With r2SCAN, we obtain for GdY2As3 (space group P-3m1) a saturation magnetic polarisation Js of 0.54 T and a spin polarisation at the Fermi level of 24 %.
Calculations on Li2Mn3F8 (space group P-1) with r2SCAN+U yield a principal EFG component Vzz at the Li site of 0.086 ×10²¹ V/m², a ηQ(Li) of 0.58, a Li quadrupolar coupling magnitude of 0.083 MHz and a frequency of the uppermost Li NQR line of 0.044 MHz.
With r2SCAN, we obtain for Y2CoIrGa (space group Imm2) a volume of 19.4 Å³ per atom.
With r2SCAN, we obtain for Ag3TeF7 (space group Cmc21) an electron effective mass me* along the c direction of 0.94 m0, an electron effective mass along the b axis of 2.2 m0 and a me* along a of 4.4 m0.
Calculations on SrRh6SiAs3 (space group P-6m2) with r2SCAN yield a mean Bader charge on strontium atoms of 1.35 e, a mean Bader charge on rhodium atoms of -0.30 e, a mean Bader charge on silicon atoms of 0.87 e and a mean Bader charge on arsenic atoms of -0.14 e.
Calculations on La2Rh3Au (space group R-3m) with r2SCAN yield a mean Bader charge on lanthanum atoms of 1.39 e, a mean Bader charge on rhodium atoms of -0.65 e and a mean Bader charge on gold atoms of -0.82 e.
With r2SCAN, we obtain for TaFe3 (space group Fm-3m) an ε″ (interband, 3 eV) of 15 and an ε″ (interband, 5 eV) of 13.
With r2SCAN, we obtain for Sr2Pt4In3Bi (space group P-4m2) an occupation n_5d per Pt atom of 9.2, a mean energy of the filled platinum 5d states measured from the Fermi level of -3.06 eV, an occupation n_5s per In atom of 1.4, a mean energy of the filled indium 5s states measured from the Fermi level of -5.85 eV, an occupation n_5p per In atom of 2.2 and a mean energy of the filled indium 5p states measured from the Fermi level of -3.03 eV.
With r2SCAN, we obtain for Mo2N (space group P63/mmc) a principal EFG component Vzz at the Mo site of -2.74 ×10²¹ V/m², a ηQ(Mo) of 0.00, a Mo quadrupolar coupling magnitude of 1.46 MHz, a frequency of the uppermost Mo NQR line of 0.437 MHz, a principal EFG component Vzz at the N site of 0.41 ×10²¹ V/m² and a ηQ(N) of 0.00.
Calculations on Ti6Co5Rh (space group Immm) with r2SCAN yield a principal EFG component Vzz at the Rh site of -1.32 ×10²¹ V/m² and a ηQ(Rh) of 0.40.
With HSE06, we obtain for Sr5Hf3F22 (space group P21212) a calculated energy gap of 8.71 eV.
Calculations on Sc2MnAlC (space group P4/mmm) with r2SCAN yield an unscreened Drude plasma frequency ħω_p of 2.95 eV, a lowest unscreened intraband plasma energy over electric-field directions of 2.40 eV, a lowest bulk plasmon energy of 14.50 eV, an opaque-surface solar absorptance α_sol of 51 %, a luminous transmittance of a 10 nm thick film of 28 % and a hyperbolic bandwidth of 0.00 eV.
With r2SCAN+U, we obtain for MnGeO4 (space group I41md) an occupation n_3d per Mn atom of 4.7, a Mn 3d-band center vs. VBM (occupied states) of -4.43 eV, an occupation n_4s per Ge atom of 0.6, a Ge 4s-band center vs. VBM (occupied states) of -8.30 eV, an occupation n_4p per Ge atom of 0.9 and a Ge 4p-band center vs. VBM (occupied states) of -5.40 eV.
With r2SCAN, we obtain for La3Ni2Ir7 (space group R-3m) an unscreened Drude plasma frequency ħω_p of 2.93 eV, a lowest unscreened intraband plasma energy over electric-field directions of 2.85 eV, a negative of the ratio of the real to the imaginary part of the permittivity at 633 nm of 0.29, an opaque-surface solar absorptance α_sol of 35 %, a luminous transmittance of a 10 nm thick film of 16 % and a hyperbolic bandwidth of 0.00 eV.
Calculations on RbPbTaO4 (space group P21/m) with HSE06 yield a calculated Eg^dir of 4.75 eV, a bandgap calculated with spin–orbit coupling (SOC) of 4.57 eV and a calculated Eg^dir (with SOC) of 4.61 eV.
Calculations on Ta5Nb2 (space group I4/mmm) with r2SCAN yield a hyperbolic bandwidth of 0.00 eV and an average interband ε₂ between 800 and 2500 nm of 11.
With r2SCAN, we obtain for CaRhBN (space group P4/nmm) a principal EFG component Vzz at the B site of -2.30 ×10²¹ V/m², a ηQ(B) of 0.00, a B quadrupolar coupling magnitude of 2.26 MHz, a frequency of the uppermost B NQR line of 1.13 MHz, a principal EFG component Vzz at the N site of -2.44 ×10²¹ V/m² and a ηQ(N) of 0.00.
Calculations on La4CTe (space group C2/c) with r2SCAN yield a principal EFG component Vzz at the C site of -0.43 ×10²¹ V/m², a ηQ(C) of 0.56, a principal EFG component Vzz at the Te site of -0.99 ×10²¹ V/m² and a ηQ(Te) of 0.52.
In experiments on Mn3GeC (I4/mcm), the volume is 11.68 Å³/atom (diffraction). Calculations on Mn3GeC (space group Pm-3m) with r2SCAN yield a volume of 12.8 Å³ per atom.
Calculations on SrC2O4·H2O (space group P-1) with r2SCAN yield an electron effective mass me* at 17° to [1−11] of 2.4 m0, an electron effective mass me* at 26° to [1−1−1] of 4.3 m0 and an electron effective mass me* at 18° to [110] of 18 m0.
With r2SCAN+rVV10, we obtain for CdZn2Te3 (space group Cc) a bulk modulus B of 49 GPa.
Calculations on CaRh3ZnGa (space group P-6m2) with r2SCAN yield a hyperbolic bandwidth of 0.00 eV and an average interband ε₂ between 800 and 2500 nm of 51.
With r2SCAN+rVV10, we obtain for LiNb2OTe4Cl10 (space group P1) an O quadrupolar coupling magnitude of 0.898 MHz and a frequency of the uppermost O NQR line of 0.269 MHz.
Calculations on Tl4Nb2S11 (space group P-1) with r2SCAN+rVV10 yield an effective mass of holes in a direction inclined at 8° to [11−1] of 0.87 m0, an effective mass of holes in a direction inclined at 14° to [111] of 2.0 m0 and an effective mass of holes in a direction inclined at 5° to [1−10] of 6.8 m0.
Calculations on Y2ZnGa3 (space group Pmm2) with r2SCAN yield a reflectivity for light of wavelength 450 nm of 47 %, a reflectivity for light of wavelength 550 nm of 44 %, a reflectivity for light of wavelength 633 nm of 46 % and a reflectivity for light of wavelength 650 nm of 48 %.
Calculations on Y2Rh3Si (space group R-3m) with r2SCAN yield an unscreened Drude plasma frequency ħω_p of 4.44 eV, a lowest unscreened intraband plasma energy over electric-field directions of 3.55 eV, a lowest bulk plasmon energy of 15.09 eV, an opaque-surface solar absorptance α_sol of 40 %, a luminous transmittance of a 10 nm thick film of 20 % and a hyperbolic bandwidth of 0.00 eV.
Calculations on Y2Co2SnGeC (space group Cm) with HSE06 yield a maximum magnitude of the atomic-sphere moment μ(Co) of 1.50 Bohr magnetons.
Calculations on LaYPtAg (space group F-43m) with r2SCAN yield an occupation n_5d per Pt atom of 9.0, a mean energy of the filled platinum 5d states measured from the Fermi level of -3.32 eV, an occupation n_4d per Ag atom of 9.7 and a mean energy of the filled silver 4d states measured from the Fermi level of -5.44 eV.
Calculations on CaLaTe2 (space group P4/mmm) with r2SCAN+rVV10 yield a calculated energy gap of 0.00 eV.
Calculations on YScRhPt (space group P4mm) with r2SCAN yield a formation energy of -1.11 eV/atom.
With r2SCAN, we obtain for Ti2MnIr2ZnAl2 (space group P-4m2) a resistivity–mean free path product along the worst axis of 26.5 ×10⁻¹⁶ Ω m².
With r2SCAN, we obtain for Rh2CrSi (space group I4/mmm) an occupation n_4d per Rh atom of 8.3, a mean energy of the filled rhodium 4d states measured from the Fermi level of -3.35 eV, an occupation n_3d per Cr atom of 4.9, a mean energy of the filled chromium 3d states measured from the Fermi level of -2.38 eV, an occupation n_3p per Si atom of 2.8 and a mean energy of the filled silicon 3p states measured from the Fermi level of -4.69 eV.